Simulation summary

Compound  Space group  System  lab value  Method  Remark  Computed band gap [eV]
ScY2Mg(110)  P4/mmm, no. 123  film 5.0 angstroms in thickness  -  HSE06  -  0.0
BiCsSTe(11-20)  R3m, no. 160  film 13.0 angstroms in thickness  -  HSE06  -  2.3
MgBaAsF  -  (100)-oriented slab, ≈11-Å-thick layer with the outermost As substituted by Bi, indices in the ordered crystal's lattice basis  -  HSE06  -  0.9
V5Al3  I-4m2  -  -  optPBE-vdW  -  0.0
VOF2  Imm2  sheet, 2 layers  -  LDA+U  -  2.0
TaAu2Cu  P4/mmm  -  -  BLYP  -  0.0
Al3Cu(11-20)  R-3m, no. 166  film 4.2 angstroms in thickness  -  HSE06  -  0.0
Mn2YGeSi  -  (100)-oriented slab, approximately 8 Å thick, with Re on the outermost Mn sites  -  HSE06  -  0.0
BaNi2SnSb  P4/nmm  (100) surface, 6.8 Å film  -  HSE06  -  0.0
Y5Sc4In4  I4/m  (101) surface, 8.8 Å film  -  vdW-DF3-opt1  -  0.0
HfTiSi  Pnma  -  -  HSE06  -  0.0
Zn2Zr4ON  Amm2, no. 38  -  -  HSE06  -  0.0
AlGa3NAs3  Pmm2, no. 25  -  -  HSE06  -  0.0
MgCs2I4(100)  I4/mmm, no. 139  film 5.8 angstroms in thickness  -  TASK  doubtful  5.2
PdRb2Cl3I(110)  Amm2, no. 38  film 10.3 angstroms in thickness  -  HSE06  -  2.5
In4SeS3  -  nanosheet  -  PBEsol  -  1.9
HgCu2GeSe2Te2(110)  Fmm2, no. 42  film 11.9 angstroms in thickness  -  HSE12  -  0.5
AlCuNi2  I-4m2, no. 119  -  -  LDA  -  0.0
NbZrO4(001)  C2/m, no. 12  film 6.4 angstroms in thickness  -  PBEsol  doubtful: a missing or small moment may come from starting with too little spin, or none  0.0
ZnPS3  R-3  sheet, 1 layer  bulk ZnPS3 (C2/m): band gap 3.3 eV (optical absorption)  r2SCAN+D3(BJ)  -  2.7
Y3MgN(10-10)  R-3c, no. 167  film 5.9 angstroms in thickness  -  HSE06  -  0.0
dihafnium nitride(001)  Pnnm, no. 58  film 9.6 angstroms in thickness  -  HISS+SOC  -  0.0
Co2KSe2  I4/mmm, no. 139  -  -  HSE12s  -  0.0
Re2SSe3  P-1, no. 2  nanosheet, number of layers: 1  -  MS0  -  1.5
Pb2Pt(100)  I4/mcm, no. 140  film 7.0 angstroms in thickness  -  HISS+SOC  -  0.0
Ga2Y4N(001)  I4/mmm, no. 139  film 7.4 angstroms in thickness  -  r2SCAN+D3(BJ)+SOC  -  0.0
SnVHf2Se8  P2/m, no. 10  -  -  HSE06+D3(BJ)  not the ground state; doubtful: the cells may differ in a second way, such as a distortion that only some of them made, so their differences needn't come from the stated change  0.4
Sn3Ge4  C2/m  (100) surface, 14.1 Å film, hydrogen-capped  -  HSE06  -  0.5
rock-salt titanium monocarbide  Fm-3m, no. 225  -  -  GW (G0W0@PBEsol)  -  0.0
Zr2WVC4  R3m  (11-20) surface, 7.9 Å film  -  HSE12s  -  0.0
Mn5VTa4(101)  P4/mmm, no. 123  film 11.7 angstroms in thickness  -  PBEsol  -  0.0
AuScBaTe3  P21/m, no. 11  -  -  N12-SX  -  0.6